Simulation summary

r²SCAN predicts that Ruddlesden–Popper NaPrTiO4 has a mean atomic volume of 12.9 A^3/atom. r2SCAN+SOC gives TiPtCuAl (No. 216) a mean atomic volume of 14.3 A^3/atom. GGA-PBEsol gives Al5NP4 (I-4) a mean atomic volume of 17.9 A^3/atom. GGA-PBEsol gives SrCa3Pt2Pd (R3m) a mean atomic volume of 24.2 A^3/atom. PET-MAD-S 1.6 (machine-learned potential) gives Ba2Zn2GeSi (No. 187) a mean atomic volume of 27.1 A^3/atom. r2SCAN+rVV10 predicts that InNiO3 (No. 62) has a mean atomic volume of 10.0 A^3/atom. HSE predicts that CaSnO3 (No. 63) has a mean atomic volume of 12.2 A^3/atom. Measurements on CaSnO3 (Pm-3m) find a volume of 10.97 Å³/atom (diffraction). DFT-LDA predicts that CuI2Br (No. 11) has a mean atomic volume of 28.2 A^3/atom.